How well do first-principles methods describe AuCd-type MoIr?

Band gap
- lab: 0 eV (a metal, no gap)
- calculated, PBEsol+DMFT: 0.00 eV
- calculated, GGA-PBE: 0.00 eV
- calculated, optB86b-vdW: 0.00 eV
- calculated, vdW-DF2: 0.00 eV
- calculated, r²SCAN: 0.00 eV
- calculated, GGA-PBEsol: 0.00 eV
- calculated, SOGGA11: 0.00 eV
- calculated, PW91+SOC: 0.00 eV
- calculated, rMS-RPBEl: 0.00 eV
- calculated, HSE: 0.00 eV
- calculated, LDA: 0.00 eV
- calculated, vdW-DF-cx: 0.00 eV
- calculated, r2SCAN+SOC: 0.00 eV
- calculated, r2SCAN+rVV10: 0.00 eV

Volume
- lab: 14.64 Å³/atom (diffraction)
- calculated, GGA-PBEsol: 14.54 Å³/atom
- calculated, PW91: 14.98 Å³/atom
- calculated, HSE: 14.49 Å³/atom
- calculated, HSEsol: 14.24 Å³/atom
- calculated, PET-MAD-S 1.6 (machine-learned potential): 14.79 Å³/atom
- calculated, LDA: 14.29 Å³/atom
- calculated, OFR2: 14.62 Å³/atom
- calculated, PET-OMat-S (machine-learned potential): 14.96 Å³/atom
- calculated, HSEsol+SOC: 14.25 Å³/atom
- calculated, r²SCAN: 14.73 Å³/atom
- calculated, optB88-vdW: 15.06 Å³/atom
- calculated, r2SCAN+SOC: 14.72 Å³/atom
- calculated, vdW-DF2: 16.11 Å³/atom
- calculated, GGA-PBE: 14.96 Å³/atom

Superconducting temperature
- lab: 8.8 K (atomically ordered)
- calculated, PBEsol+SOC, by McMillan's formula: 1 K
- calculated, r2SCAN, by Allen and Dynes formula: 2.4 K
- calculated, PBEsol+SOC: 0.91 K
- calculated, isotropic Eliashberg theory in PBEsol: 1 K
- calculated, r2SCAN, by McMillan's formula: 2.4 K
- calculated, PBEsol+SOC, by Allen and Dynes formula: 1 K
- calculated, anisotropic Eliashberg theory in PBEsol: 1.3 K
- calculated, r²SCAN: 2.2 K